## KNi2AlO6 (Cmcm)
r²SCAN+rVV10 results
V/N: 13 Å^3/atom

## Rb3(OH)3·2H2O (Pm, no. 6)
r²SCAN+rVV10 results
V/N: 12 Å^3/atom

## SrGeB2Se6 (P3_2, no. 145)
GGA-PBEsol results
V/N: 22 Å^3/atom

## stishovite (SiO2) (P42/mnm)
HSEsol results
V/N: 8 Å^3/atom
expt.: volume 7.77 Å³/atom (300 K, diffraction)

## Mn3(NH3)S3 (P2_1/m, no. 11)
r²SCAN+rVV10 results
V/N: 13 Å^3/atom

## La2CuAuSe4 (P2/c, no. 13)
GGA-PBEsol results
V/N: 23 Å^3/atom

## H2Si2CO3 (C2)
HSE results
V/N: 12 Å^3/atom

## Al2TeSe4 (I4/m)
r²SCAN+rVV10 results
V/N: 26 Å^3/atom

## YMnCu (Imma, no. 74)
r²SCAN results
V/N: 18 Å^3/atom

## Co2(SO4)2(OH)·H2O (P1, no. 1)
r²SCAN+U results
V/N: 10 Å^3/atom

## Cs2AgSb (Cmcm, no. 63)
HSEsol results
V/N: 42 Å^3/atom

## Li5Sn (P6/mmm)
GGA-PBE results
V/N: 18 Å^3/atom

## GdPt2 (P6_3/mmc, no. 194)
r²SCAN results
V/N: 19 Å^3/atom
expt.: GdPt2 (Fd-3m): volume 18.54 Å³/atom (diffraction)

## CrH3 (R-3c, no. 167)
r²SCAN results
V/N: 8 Å^3/atom

## KFeNiAs2 (I-4m2, no. 119)
r²SCAN results
V/N: 21 Å^3/atom

## Ba2CrOsO6 (R-3m)
r²SCAN results
V/N: 13 Å^3/atom